Simulation summary

Q: What does GFN1-xTB (tight binding) give for fcc ruthenium metal (-1% biaxial strain in the (111) plane)?
A: The atomic volume is 13.8 Å³ per atom.
In the lab, unstrained Ru (P63/mmc) shows a volume of 13.57 Å³/atom (diffraction).

Q: What does EAM (force field) give for Au [Fm-3m] (-0.75% biaxial strain in the (111) plane)?
A: The atomic volume is 16.9 Å³ per atom.
As measured, unstrained Au (Fm-3m) has a volume of 16.88 Å³/atom (293 K, diffraction).

Q: What does HSE06 give for CaZnBiSb (calcium zinc bismuth antimonide) [I4/mmm] (-1% biaxial strain in the (100) plane)?
A: The atomic volume is 26.6 Å³ per atom.

Task: estimate the PBEsol result for the W-V compound W4V3 [R-3m].
Answer: atomic volume 14.5 Å³ per atom

Task: estimate the SevenNet-l3i5 (machine-learned potential) result for Ga4SiC4 [P6_3mc].
Answer: atomic volume 12.1 Å³ per atom

Q: What does rVV10 give for C6H6N2O2 [Pna2_1]?
A: The atomic volume is 9.1 Å³ per atom.
When it is measured, the volume is 9.22 Å³/atom (100 K, diffraction).

Q: What does r2SCAN give for Sc3As2Te [P6_3/mmc]?
A: The atomic volume is 22.1 Å³ per atom.

Q: What does PBEsol give for R-Nb2O5 [C2/m] (+2.4% uniaxial strain along [001])?
A: The atomic volume is 14.1 Å³ per atom.
Experimentally, unstrained Nb2O5 (C2/m) has a volume of 14.64 Å³/atom (diffraction).

Q: What does PBEsol give for RuIn3 [P42/mnm] (+0.75% biaxial strain in the (110) plane)?
A: The atomic volume is 22.2 Å³ per atom.

Task: estimate the r2SCAN result for the Ti-Rh-Ni compound TiRh5Ni2 [I4/mmm].
Answer: atomic volume 13.1 Å³ per atom

Q: What does r2SCAN give for the Co-Ni-Cd compound CoNi2Cd [P4/mmm]?
A: The atomic volume is 12.8 Å³ per atom.

Task: estimate the HISS+SOC result for Ba3Ag2Sb4 (barium silver antimonide) [C2/m].
Answer: atomic volume 33.4 Å³ per atom

Q: What does PBEsol give for Be2ZnCd2SSe4 [Cm] (P1 order with 50% unlike pairs)?
A: The atomic volume is 21.5 Å³ per atom.

Q: What does r2SCAN give for the Ru-Ti-Ni-Al compound Ru2TiNiAl4 [P4mm]?
A: The atomic volume is 13.7 Å³ per atom.

Task: estimate the CHGNet 0.3.0 (machine-learned potential) result for Hf4GaO8 (hafnium gallium oxide) [F-43m] (-0.5% biaxial strain in the (001) plane).
Answer: atomic volume 15.3 Å³ per atom

Q: What does MACE-MPA-0 (machine-learned potential) give for MnTiZr6 [P-6m2]?
A: The atomic volume is 21.6 Å³ per atom.

Task: estimate the r²SCAN+D3(BJ) result for C14H8S2 [P2_1/c] (at 2 GPa).
Answer: atomic volume 9.6 Å³ per atom

Task: estimate the EAM (force field) result for MoPt4 [I4/mmm].
Answer: atomic volume 15.2 Å³ per atom

Task: estimate the PET-OMat-S (machine-learned potential) result for the Sr-Pd-Cu-Zn compound Sr4PdCuZn2 [P-6].
Answer: atomic volume 34.1 Å³ per atom

Q: What does MACE-MPA-0 (machine-learned potential) give for the Ir-Co compound Ir3Co5 [Pmm2]?
A: The atomic volume is 12.4 Å³ per atom.

Task: estimate the PET-MAD-S 1.6 (machine-learned potential) result for CsSiH [P2_1/m].
Answer: atomic volume 27.1 Å³ per atom

Q: What does r2SCAN give for BaMgZn2 [R3m] (-1% uniaxial strain along [0001])?
A: The atomic volume is 27.3 Å³ per atom.

Q: What does r2SCAN give for FeNbF6 (iron niobium fluoride) [Fm-3m] (at 1.5 GPa)?
A: The atomic volume is 15.7 Å³ per atom.
In experiments on FeNbF6 (R-3) at ambient pressure, the volume is 14.92 Å³/atom (diffraction).

Q: What does PET-OMat-S (machine-learned potential) give for L10 MnGa [P4/mmm] (+1% uniaxial strain along [110]) (remark: not the ground state; doubtful: it relaxed to a cell whose proportions differ from the given one's by over 8%)?
A: The atomic volume is 13.5 Å³ per atom.